First-principles data

- γ-CuTi-type TiAg: SCAN E_f -0.08 eV atom⁻¹; vs lab value: formation enthalpy = -3.199 kJ/mol (powder, direct synthesis calorimetry)